First-principles data

Experimentally, VO2 (P42/mnm) has a volume of 9.77 Å³/atom (diffraction).
Q: What does DFT-LDA give for VO₂(R) (remark: doubtful)?
A: The volume is 9.3 Å^3/atom.

Task: estimate the r2SCAN meta-GGA result for Sc3Al2N5 in I4/mmm.
Answer: volume 10.3 Å^3/atom